How well do first-principles methods describe orthorhombic carnegieite NaAlSiO4?

### Volume
| source | value | notes |
|---|---|---|
| r²SCAN | 13.13 Å³/atom | calculated |
| r2SCAN+rVV10 | 12.92 Å³/atom | calculated |
| experiment | 13.26 Å³/atom | diffraction |